{"compound": "Sc4In3N7", "space_group": "No. 160", "system": "-1.5% uniaxial strain along [0001]", "method": "r2SCAN", "energy relative to the unstrained cell [meV/atom]": 3.010, "uniaxial stress, positive in tension [GPa]": -5.381}
{"compound": "tetragonal Cu2HgI4", "system": "+3% uniaxial strain along [001]", "method": "LDA", "remark": "without LO-TO splitting", "highest zone-center phonon frequency [cm-1]": 164}
{"compound": "BaPdInSn2", "space_group": "No. 107", "method": "PBEsol", "bulk modulus [GPa]": 62}
{"compound": "ZrPd2P2", "space_group": "No. 164", "method": "r2SCAN", "density of states within about 0.2 eV of the Fermi level [states/eV per atom]": 0.616, "Drude plasma energy (mean over directions) [eV]": 5.769, "Drude plasma energy (in the basal plane) [eV]": 5.545, "Drude plasma energy (along c) [eV]": 6.192, "resistivity times mean free path, ρλ (mean over directions) [10⁻¹⁶ Ω m²]": 9.040, "resistivity times mean free path, ρλ (in the basal plane) [10⁻¹⁶ Ω m²]": 9.702}
{"compound": "Ta5Mo", "space_group": "No. 65", "method": "EAM (force field)", "volume [Å³/atom]": 18}
{"compound": "VRu2", "space_group": "No. 71", "system": "+1.6% biaxial strain in the (100) plane", "method": "OFR2", "volume [Å³/atom]": 14}
{"compound": "Mg3RhGa2", "space_group": "No. 71", "method": "PBEsol", "density of states within about 0.2 eV of the Fermi level [states/eV per atom]": 0.465}
{"compound": "CaGa2SiN4", "space_group": "No. 121", "method": "SevenNet-0 (machine-learned potential)", "formation energy [eV/atom]": -0.8}
{"compound": "MoNi2", "space_group": "No. 15", "method": "PBEsol", "remark": "without LO-TO splitting", "highest zone-center phonon frequency [cm-1]": 275}
{"compound": "GaBiS4", "space_group": "No. 65", "method": "r2SCAN", "remark": "without LO-TO splitting", "highest zone-center phonon frequency [cm-1]": 306}
{"compound": "Nb7Au", "space_group": "No. 123", "method": "SG4", "remark": "without LO-TO splitting", "highest zone-center phonon frequency [cm-1]": 247}
{"compound": "PtAuNi2Si2", "space_group": "No. 156", "method": "PBEsol", "phonon-limited resistivity at 300 K [μΩ cm]": 15}
{"compound": "In2Ga3P3O3", "space_group": "No. 25", "method": "SCAN+rVV10", "mean electron effective mass [m_e]": 0.18}
{"compound": "Ruddlesden-Popper Ba2ZrO4", "system": "-4.5% biaxial strain in the (001) plane", "method": "RS-DDH+SOC", "theoretical band gap [eV]": 5.4}
{"compound": "1T-VS2", "system": "+3.38% shear strain between [11-20] and [0001]", "method": "HSE06+D3(BJ)", "remark": "without LO-TO splitting", "highest zone-center phonon frequency [cm-1]": 443, "experiment": "unstrained VS2 (P-3m1): highest zone-centre phonon = 390 cm⁻¹ (powder, 5 K, far-infrared absorption in a CsI pellet)"}
{"compound": "YCu2Ag2Zn2", "space_group": "No. 44", "method": "r2SCAN", "volume [Å³/atom]": 16}
{"compound": "B3AlP2Sb2", "space_group": "No. 156", "method": "MS-PBEl", "density of states within about 0.2 eV of the Fermi level [states/eV per atom]": 0.183}
{"compound": "In3AlPSb3", "space_group": "No. 38", "method": "r2SCAN", "remark": "doubtful: the gap is so narrow that the bands may be crossed or inverted", "theoretical smallest direct gap [eV]": 0.142}
{"compound": "CN", "space_group": "Pnnm", "method": "PBEsol", "formation energy [eV/atom]": 0.2}
{"compound": "Ga3N2As", "space_group": "No. 156", "method": "HSE06", "volume [Å³/atom]": 15}
{"compound": "CsNaHgF6", "space_group": "P312", "method": "SevenNet-0 (machine-learned potential)", "formation energy [eV/atom]": -1.8}
{"compound": "Zn2SiO4", "space_group": "No. 121", "method": "HSE06", "theoretical band gap [eV]": 4.6, "experiment": "Zn2SiO4 (willemite, R-3): band gap = 5.4 eV"}
{"compound": "CaAu2In", "space_group": "P4/mmm", "method": "GAM", "remark": "without LO-TO splitting", "highest zone-center phonon frequency [cm-1]": 187}
{"compound": "NbCo3Si4", "space_group": "No. 146", "method": "PBEsol", "remark": "without LO-TO splitting", "highest zone-center phonon frequency [cm-1]": 441}
{"compound": "CsRbLi4AsP", "space_group": "No. 25", "method": "PBEsol+D3(BJ)", "formation energy [eV/atom]": -0.6}
{"compound": "Ag4SnSb", "space_group": "P4/mmm", "system": "+0.5% biaxial strain in the (110) plane", "method": "r²SCAN+SOC", "volume [Å³/atom]": 20}
{"compound": "La3Hg2", "space_group": "No. 139", "method": "AM05", "density of states within about 0.2 eV of the Fermi level [states/eV per atom]": 1.219}
{"compound": "La2NiZn", "space_group": "No. 38", "method": "PBEsol", "volume [Å³/atom]": 24}
{"compound": "Ta2V3Ge", "space_group": "R-3m", "method": "r2SCAN", "volume [Å³/atom]": 15}
{"compound": "CoPtSi", "space_group": "No. 216", "system": "on the lattice of IrPtSi", "method": "PBEsol", "lowest optical phonon at the zone centre (negative if imaginary) [cm⁻¹]": 188.2}
{"compound": "Al3GaPAsSb2", "space_group": "Amm2", "method": "PBEsol", "remark": "doubtful: the gap is so narrow that the bands may be inverted", "hole mass (harmonic mean over directions) [m_e]": 0.152}
{"compound": "Cs2TiSe3", "space_group": "No. 63", "method": "r2SCAN", "remark": "without LO-TO splitting", "highest zone-center phonon frequency [cm-1]": 354}